First-principles data

## In2CdSe4 (No. 111)
r2SCAN+rVV10 results
calculated band gap: 1.3 eV
measured: band gap = 1.55 eV (photocurrent spectral response in a photoelectrochemical cell)

## LiNbO3-type SnZnO3 (No. 161)
HSE06 results
calculated band gap: 3.1 eV
measured: band gap = 3.4 eV

## ZrHf15O32 (No. 229)
G0W0 with spin-orbit coupling results
calculated band gap: 5.7 eV

## Ca2AgGa7 (P-4m2)
r²SCAN results
calculated band gap: 0.0 eV

## chalcopyrite ZnSiAs2
evGW0 results
calculated band gap: 2.0 eV
measured: band gap = 1.74 eV (chalcopyrite, 300 K)

## Li2MgCdP2 (P-4m2)
evGW0 results
calculated band gap: 2.5 eV

## PrLu8Y7O32 (No. 8)
HSE06 results
remark: 4f levels left out
calculated band gap: 5.7 eV

## Al2CaO4 (No. 14)
SCAN results
calculated band gap: 5.2 eV

## BaAg2HgF6 (Cmmm)
HSE06 results
calculated band gap: 2.1 eV

## Sc5SbS4 (No. 71)
r²SCAN results
calculated band gap: 0.0 eV

## SrN2O6 (No. 205)
HSE06 results
calculated band gap: 6.0 eV

## SnAg2Te2S (No. 36)
HSE06 results
calculated band gap: 0.6 eV

## AlHg2AgSe4 (No. 121)
DD-r2SCANH with spin-orbit coupling results
calculated band gap: 1.0 eV

## GaMgF5 (No. 15)
HSE06 results
calculated band gap: 8.1 eV

## Zn3Cd12PbSe16 (No. 217)
HSE06 results
calculated band gap: 1.4 eV

## NbGeSb (No. 129)
r2SCAN+rVV10 results
calculated band gap: 0.0 eV

## Ga2TeS2 (No. 109)
DD-r2SCANH with spin-orbit coupling results
calculated band gap: 3.4 eV

## GaSc3O6 (No. 206), without spin polarization
r²SCAN results
calculated band gap: 3.3 eV

## Cu2GaAlSe2S2 (C2)
HSE06 results
calculated band gap: 2.2 eV

## AlGa7Ag8O16 (No. 166)
HSE06 results
calculated band gap: 2.1 eV

## rutile SnO2, start: r²SCAN
GW (G₀W₀@r2SCAN) results
calculated band gap: 3.5 eV
measured: band gap = 3.6 eV (300 K, optical)

## GaNb3N (No. 63)
HSE06 results
calculated band gap: 0.0 eV

## V2Tl4O7 (No. 164)
HSE06 results
calculated band gap: 3.4 eV

## La3AsTe3 (No. 11)
r2SCAN+rVV10 results
calculated band gap: 0.2 eV